Simulation summary

According to r2SCAN+rVV10, orthorhombic Mg<sub>3</sub>PSb (space group Pba2, No. 32) has a computed bandgap of 1.54 eV. According to DFT (r2SCAN), tetragonal strontium gallium ruthenium oxide (Sr<sub>2</sub>GaRuO<sub>6</sub>) (space group I4/m, No. 87) has a computed bandgap of 1.00 eV. According to hybrid DFT (HSE06), Os2HfSi (space group Fm-3m) has a computed bandgap of 1.12 eV. At the G0W0 with spin-orbit coupling level, monoclinic lithium yttrium indium fluoride (Li<sub>3</sub>Y<sub>2</sub>InF<sub>12</sub>) (space group C2/c, No. 15) shows a computed bandgap of 9.73 eV. According to DFT (r2SCAN), monoclinic strontium nickel carbide (Sr<sub>4</sub>Ni<sub>3</sub>C<sub>5</sub>) (space group C2/m, No. 12) (treated as non-magnetic) has a computed bandgap of 0.08 eV. According to hybrid DFT (HSE06), InAlO3 (space group Pnma) has a computed bandgap of 4.21 eV. According to DFT (r2SCAN), triclinic lanthanum nickel boride (LaNiB) (space group P-1, No. 2) has a computed bandgap of 0.00 eV. At the DFT (r2SCAN) level, orthorhombic aluminum zirconium nitride (AlZr<sub>3</sub>N<sub>5</sub>) (space group Pnma, No. 62) shows a computed bandgap of 1.33 eV. At the hybrid DFT (HSE06) level, triclinic O<sub>24</sub>Ru<sub>4</sub>Sr<sub>8</sub>TeW (space group P-1, No. 2) shows a computed bandgap of 2.51 eV. According to DFT (r2SCAN), hexagonal lanthanum ytterbium nitride (LaYb<sub>2</sub>N<sub>3</sub>) (space group P6<sub>3</sub>/mmc, No. 194) has a computed bandgap of 0.00 eV. According to DFT (r2SCAN), monoclinic sodium osmium antimonide (Na<sub>3</sub>Os<sub>2</sub>Sb<sub>5</sub>) (space group Pc, No. 7) (treated as non-magnetic) has a computed bandgap of 0.00 eV. According to r2SCAN+rVV10, ScSbS3 (space group P21/m) has a computed bandgap of 1.32 eV. At the r2SCAN+rVV10 level, hexagonal chromium indium arsenide (Cr<sub>2</sub>InAs<sub>3</sub>) (space group P-6m2, No. 187) shows a computed bandgap of 0.00 eV. As measured, LiBr (Fm-3m) has a band gap of 7.6 eV. According to hybrid DFT (HSE06), B1 lithium bromide has a computed bandgap of 6.21 eV. According to DFT (r2SCAN), Tm4OsTe (space group Pnma) (remark: 4f levels left out) has a computed bandgap of 0.00 eV. At the r2SCAN+rVV10 level, Mg5CBi2 (space group P4/mmm) shows a computed bandgap of 0.00 eV. At the hybrid DFT (HSE06) level, orthorhombic scandium gallium titanium oxide (Sc<sub>2</sub>GaTiO<sub>6</sub>) (space group Pna2<sub>1</sub>, No. 33) shows a computed bandgap of 2.63 eV. As measured, TeO2 (α, P41212) has an optical gap of 3.75 eV. At the hybrid DFT (HSE06) level, tetragonal tellurium(IV) oxide (TeO<sub>2</sub>) (space group I-42d, No. 122) shows a computed bandgap of 3.06 eV. According to DFT (r2SCAN), orthorhombic ruthenium silicide (Ru<sub>4</sub>Si<sub>3</sub>) (space group Pnma, No. 62) has a computed bandgap of 0.00 eV. According to hybrid DFT (HSE06), tetragonal titanium vanadium oxide (Ti<sub>2</sub>VO<sub>6</sub>) (space group P4<sub>2</sub>/mnm, No. 136) has a computed bandgap of 2.75 eV. At the DFT (r2SCAN) level, triclinic lanthanum silver indium oxide (LaAg<sub>2</sub>InO<sub>4</sub>) (space group P-1, No. 2) (treated as non-magnetic) shows a computed bandgap of 0.00 eV. At the r2SCANh level, hexagonal B<sub>2</sub>Be<sub>19</sub>C<sub>9</sub> (space group P6<sub>3</sub>mc, No. 186) shows a computed bandgap of 0.32 eV. At the hybrid DFT (HSE06) level, Fe3IrO6 (space group Ia-3) shows a computed bandgap of 1.95 eV. At the hybrid DFT (HSE06) level, orthorhombic As<sub>4</sub>FeK<sub>3</sub>MnTi (space group Aem2, No. 39) shows a computed bandgap of 0.00 eV. According to hybrid DFT (HSE06), Li2NiSc2S5 (space group R-3m) has a computed bandgap of 0.00 eV. According to r2SCAN+rVV10, orthorhombic barium yttrium nitride (Ba<sub>3</sub>YN<sub>3</sub>) (space group Cmc2<sub>1</sub>, No. 36) has a computed bandgap of 1.75 eV. At the r2SCAN+rVV10 level, rhombohedral calcium manganese bismuth telluride (Ca<sub>3</sub>Mn<sub>4</sub>Bi<sub>4</sub>Te) (space group R-3m, No. 166) shows a computed bandgap of 0.45 eV. At the DFT (r2SCAN) level, rhombohedral Be<sub>4</sub>CN (space group R-3m, No. 166) shows a computed bandgap of 0.00 eV. According to DFT (r2SCAN), tetragonal barium titanium oxide (Ba<sub>2</sub>Ti<sub>2</sub>O<sub>5</sub>) (space group P4/mmm, No. 123) has a computed bandgap of 0.00 eV. According to hybrid DFT (HSE06), SnGeSe3 (space group C2/m) has a computed bandgap of 0.84 eV. As measured, AgInS2 (I-42d) has a band gap of 1.9 eV (chalcopyrite). At the hybrid DFT (HSE06) level, chalcopyrite AIS shows a computed bandgap of 1.48 eV. Experimentally, TeO3 (VF3-type rhombohedral (phase I, beta-TeO3), R-3c) has a band gap of 3.25 eV (powder). At the DD-r2SCANH with spin-orbit coupling level, TeO3 (space group C2) shows a computed bandgap of 1.75 eV.